Simulation summary

| crystal | space group | system | experiment | method | magnetic moment per atom [μB per atom] |
|---|---|---|---|---|---|
| Nb2Mo2Se5Te3 | P3m1 | - | - | optB88-vdW | 0.00 |
| InMn3Al2O9 | Cmc21 | - | - | PBE+U | 0.00 |
| CdFeTe2 | P-4m2 | biaxial ε∥ = +2%, (001) plane | - | DFT (PBEsol) | 0.00 |
| CaSrRu2O6 | Fm-3m | - | - | vdW-DF-cx | 0.32 |
| RbLi2MnO3 | Pmmn | - | - | PBE+U | 0.57 |
| Ru3Nb3CN5 | P4mm | - | - | AM05 | 0.00 |
| Tl2VO3 | Pnma | - | - | PBE+U | 0.17 |
| CdMnTe2 | Cm | uniaxial [100] strain of +3% | - | HSE06 hybrid DFT | 0.00 |
| Sr2SnFeO6 | Fm-3m | - | - | DFT (PBEsol) | 0.35 |
| Fe2Ni5 | C2/m | biaxial ε∥ = +3%, (001) plane | - | revPBE | 1.21 |
| CaMnBi2 | P4/nmm | - | - | DFT (PBE) | 0.00 |
| chromium thiobromide (CrSBr) | Pmmn | - | saturation moment per atom 0.9167 μB (orthorhombic layered van der Waals, single crystal, in a saturating field, magnetization) | B3LYP | 1.00 |